Calculated properties

At the HSE level, the AlNi₄ZnZr₂(10-10) surface in P-3m1, no. 164 (thickness t = 10.5 Å) shows a theoretical band gap of 0.00 eV.
At the GGA-PBEsol level, AgRa₂ReS₆ in Fm-3m, no. 225 shows a theoretical band gap of 0.00 eV.
Measurements on bulk SbU (NaCl type, Fm-3m) find a band gap of 0 eV (metallic, no gap). At the TM level, the SbU(001) surface in Fm-3m, no. 225 (thickness t = 9.1 Å) shows a theoretical band gap of 0.00 eV.
According to HSE, Bi₆Ce₂LaSn₃ in C2/m, no. 12 has a theoretical band gap of 0.00 eV.
According to r²SCAN, a slab model of the (010) surface of La₅RuSn₂ (film thickness ~12 Å, plane indexed on the ordered lattice) has a theoretical band gap of 0.00 eV.
According to HISS, ordered In₀.₇₅Ga₀.₂₅Se in Pm-3m, no. 221 has a theoretical band gap of 0.00 eV.
According to HSE, the (010) surface of Y2ScN3 in Immm (7.1 Å film) has a theoretical band gap of 1.22 eV.
According to HSE, the fcc HRu(001) surface (thickness t = 11.9 Å) has a theoretical band gap of 0.00 eV.
According to r²SCAN, TaNbCr2Mo8 in C2/m has a theoretical band gap of 0.00 eV.
Experiment gives bulk TlBr (Pm-3m) a band gap of 2.68 eV. At the r2SCAN+rVV10 level, a sheet of TlBr in Cmcm (1 layer) shows a theoretical band gap of 3.47 eV.
According to HSE12s, the Ag₅Cu(11-20) surface in P-3m1, no. 164 (thickness t = 8.5 Å) has a theoretical band gap of 0.00 eV.
According to r2SCAN+D3(BJ)-ATM, ordered Mg₀.₄Zn₀.₆S in C2, no. 5 has a theoretical band gap of 3.29 eV.
At the HSE level, N₄Ta₂Zn in Fd-3m, no. 227 shows a theoretical band gap of 0.64 eV.
At the HISS level, a (001) film of Sr3AgIn (about 11 Å thick ({110} on the underlying tetragonal axes), with Ga for the outermost In) shows a theoretical band gap of 0.00 eV.
At the HSE level, the (11-20) surface of Sc2CS in P63/mmc (6.8 Å film) shows a theoretical band gap of 1.68 eV.
According to optB88-vdW, ordered Ta₀.₅Nb₀.₅NiPt in Pmm2, no. 25 has a theoretical band gap of 0.00 eV.
At the r²SCAN level, the (110) surface of YSc2Cu in Cmcm (4.2 Å film) shows a theoretical band gap of 0.00 eV.
According to GGA-PBEsol, the CuTi₅(100) surface in Cmmm, no. 65 (thickness t = 8.0 Å) has a theoretical band gap of 0.00 eV.
At the GGA-PBEsol level, the (110) surface of AgAt in F-43m (14.1 Å film) (remark: doubtful: the cells may differ in a second way, such as a distortion that only some of them made, so their differences needn't come from the stated change) shows a theoretical band gap of 0.75 eV.
At the LAK level, Ge₄Hf₄NbV in P4/m, no. 83 shows a theoretical band gap of 0.00 eV.
According to HSE, NbVO5 in P4/nmm has a theoretical band gap of 3.13 eV.
According to r²SCAN, the Al₄Ru₅W(110) surface in P4/mmm, no. 123 (thickness t = 8.4 Å) has a theoretical band gap of 0.00 eV.
At the r2SCAN+D3(BJ)-ATM level, the AlCu₂Y₃(110) surface in P4/mmm, no. 123 (thickness t = 9.7 Å) shows a theoretical band gap of 0.00 eV.
According to HSE, the N₃Zr₄(100) surface in I4/mmm, no. 139 (thickness t = 9.1 Å) has a theoretical band gap of 0.00 eV.